Calculated properties

In the lab, AgCl (Fm-3m) shows a shear modulus of 8.03 GPa (isotropic average of measured elastic constants), a Young's modulus of 20 GPa, a Poisson's ratio of 0.41 (cerargyrite), a C11 of 60.1 GPa (NaCl type, single crystal, 298 K) and a C12 of 36.46 GPa (single crystal, 300 K). Calculations on chlorargyrite (AgCl) with revPBE+D3 yield an orientation-averaged shear modulus G of 7.45 GPa, a Young's modulus of a randomly oriented polycrystal of 21.3 GPa, an effective isotropic Poisson ratio of 0.427, a single-crystal elastic constant C11 of 73.9 GPa, a single-crystal elastic constant C12 of 35.5 GPa and a single-crystal elastic constant C13 of 35.5 GPa.
In the lab, ZrO2 (P21/c) shows a shear modulus of 97 GPa (baddeleyite), a Young's modulus of 241 GPa (monoclinic) and a Poisson's ratio of 0.3 (monoclinic, ceramic). With r2SCAN+rVV10, we obtain for m-ZrO2 an orientation-averaged shear modulus G of 93.3 GPa, a Young's modulus of a randomly oriented polycrystal of 237 GPa, an effective isotropic Poisson ratio of 0.268, a single-crystal elastic constant C11 of 305 GPa, a single-crystal elastic constant C12 of 172 GPa and a single-crystal elastic constant C13 of 73.8 GPa.
Calculations on V2GeC (P63/mmc) with DFT (LDA) yield an orientation-averaged shear modulus G of 116 GPa, a Young's modulus of a randomly oriented polycrystal of 294 GPa, an effective isotropic Poisson ratio of 0.267, a single-crystal elastic constant C11 of 328 GPa, a single-crystal elastic constant C12 of 142 GPa and a single-crystal elastic constant C13 of 159 GPa.
In the lab, ZrSiO4 (I41/amd) shows a shear modulus of 109.3 GPa (single crystal, 295 K, Voigt-Reuss-Hill average of measured adiabatic elastic constants), a Young's modulus of 206 GPa (zircon), a Poisson's ratio of 0.25 (zircon, 298 K), a C11 of 424.4 GPa (zircon), a C12 of 70.3 GPa (ultrasonic pulse superposition and phase comparison) and a C13 of 149.5 GPa (ultrasonic pulse superposition and phase comparison). With rVV10, we obtain for zircon (ZrSiO4) an orientation-averaged shear modulus G of 98.1 GPa, a Young's modulus of a randomly oriented polycrystal of 254 GPa, an effective isotropic Poisson ratio of 0.296, a single-crystal elastic constant C11 of 388 GPa, a single-crystal elastic constant C12 of 60.0 GPa and a single-crystal elastic constant C13 of 141 GPa.
Calculations on scheelite LiGdF4 with HSEsol yield an orientation-averaged shear modulus G of 33.3 GPa, a Young's modulus of a randomly oriented polycrystal of 88.3 GPa, an effective isotropic Poisson ratio of 0.327, a single-crystal elastic constant C11 of 119 GPa, a single-crystal elastic constant C12 of 56.6 GPa and a single-crystal elastic constant C13 of 65.5 GPa.
As measured, Tl (P63/mmc) has a shear modulus of 2.7 GPa, a Young's modulus of 8.27 GPa, a Poisson's ratio of 0.45 (α-Tl, hcp), a C11 of 40.8 GPa (hexagonal, single crystal, 298 K, adiabatic), a C12 of 36.6 GPa (hexagonal, single crystal, 298 K) and a C13 of 29 GPa (hexagonal, single crystal, 298 K, adiabatic). Calculations on hcp Tl with r2SCANh yield an orientation-averaged shear modulus G of 8.41 GPa, a Young's modulus of a randomly oriented polycrystal of 23.3 GPa, an effective isotropic Poisson ratio of 0.385, a single-crystal elastic constant C11 of 41.2 GPa, a single-crystal elastic constant C12 of 29.4 GPa and a single-crystal elastic constant C13 of 26.2 GPa.
With PBE0, we obtain for alpha-NiS (P63/mmc) an orientation-averaged shear modulus G of 53.0 GPa, a Young's modulus of a randomly oriented polycrystal of 137 GPa, an effective isotropic Poisson ratio of 0.291, a single-crystal elastic constant C11 of 189 GPa, a single-crystal elastic constant C12 of 76.6 GPa and a single-crystal elastic constant C13 of 66.6 GPa.
When Mo (Im-3m) is measured, the shear modulus is 122 GPa (bcc), the Young's modulus is 324 GPa (bcc, 298 K), the Poisson's ratio is 0.3 (bcc, polycrystal, from sound speeds), the C11 is 463 GPa (bcc, single crystal, 300 K) and the C12 is 176 GPa (single crystal, 293 K, ultrasonic). Calculations on bcc Mo with MS2 yield an orientation-averaged shear modulus G of 132 GPa, a Young's modulus of a randomly oriented polycrystal of 341 GPa, an effective isotropic Poisson ratio of 0.297, a single-crystal elastic constant C11 of 501 GPa, a single-crystal elastic constant C12 of 169 GPa and a single-crystal elastic constant C13 of 169 GPa.